Cd4S3Se (Pmn21), (110) surface, 10.9 Å film | DFT-HSE06 | electron affinity: 4.1 eV
CrPt6Cu (Fm-3m), neutral Cu vacancy, 32-atom cell | DFT (LDA) (remark: doubtful) | net spin moment of the cell: 8.866 μB
Cu₃ZnTe₄ (P4̄3m) | LDA+U | density of states within about 0.4 eV of the Fermi level: 0.575 states/eV per atom
Mo₆Ag (Fmmm), (010) face, 10.9 Å slab | r2SCAN+SOC (remark: doubtful: it includes the strain energy of another functional's geometry) | surface energy: 2.6 J/m²
Nb₂CoRh (C2/m) | DFT-r2SCAN | volume: 15 Å³ per atom
TaSn₃S₈ (P2/m), neutral Cuᵢ, supercell of 24 atoms | r2SCAN+D3(BJ) | largest shift of a host atom: 0.371 Å
Ag₂S (P2₁2₁2₁) | DFT-PBEsol | volume: 17 Å³ per atom [lab value: Ag2S (P21/c): volume 18.90 Å³/atom (diffraction)]
In2STe2 (Fdd2), neutral In vacancy, 30-atom cell | r2SCAN+D3(BJ) | net spin moment of the cell: 1 μB | largest spin moment on one atom: 0.319 μB
low-cristobalite AlPO₄, Zn_Al, substitution level 1/4 | DFT-PBEsol | net spin moment of the cell: 1 μB | largest spin moment on one atom: 0.117 μB
Ca₆AuSb₂ (P6̄2m), (101̄0) face, 7.1 Å slab | DFT-r2SCAN | density of states within about 0.2 eV of the Fermi level: 0.583 states/eV per atom
KIrS2 (R3m), (11-20) surface, 16.6 Å film | DFT-PBEsol | surface energy: 1.0 J/m²
HgGeSe (P21/m), (100) surface, 7.9 Å film | DFT-HSE06 | theoretical band gap: 1.0 eV
BaTiP₂S₈ (P3̄) | DFT-HSE06 | theoretical widest gap near the Fermi level: 1.566 eV | theoretical gap between filled and empty levels: 1.566 eV
Li₂TeCl₆ (P3̄1m), two-dimensional structure, 1L | r2SCAN+D3(BJ) | ionization potential: 7.6 eV
Cd₂HgS₃ (Cmc2₁) | PET-OMat-S (machine-learned potential) | volume: 26 Å³ per atom
Ti₂W₁₀Al₃Cu (Fmm2) | DFT-PBEsol | density of states within about 0.4 eV of the Fermi level: 0.788 states/eV per atom | energy of mixing from TiW5Al2 and TiW5Cu2 in the P-4m2 structure: 16.24 meV/atom
Sc₆RhAs₂ (P6̄2m) | DFT-PBEsol | energy of formation: -0.9 eV per atom
FeAlSi (I4mm), neutral Fe_Si, relative to the pure elements, supercell of 27 atoms | DFT-r2SCAN | defect formation energy: 0.1 eV
CsHSe (R3m), (11-20) surface, 16.8 Å film | DFT-HSE06 | electron affinity: 1.3 eV
Co₂CuAl₂ (I4/mmm) | DFT-PBEsol | net moment: 0.5 μB per atom
Hf₂ZrCo₃ (P4/mmm) | DFT-HSE06 (remark: doubtful: it includes the strain energy of another functional's geometry) | energy of formation: -0.5 eV per atom
In4AlP3Sb2 (I-4m2) | DFT-r2SCAN | volume: 28 Å³ per atom
Ti4N3 (I4/mmm), C substituting for N (site 2 of 2), 16.7% C | r2SCAN+rVV10 | density of states within about 0.4 eV of the Fermi level: 0.541 states/eV per atom
CaYPt₄Sn₂ (P6̄m2), (112̄0) face, 6.8 Å slab | HISS (remark: doubtful: it includes the strain energy of another functional's geometry) | surface energy: 1.3 J/m²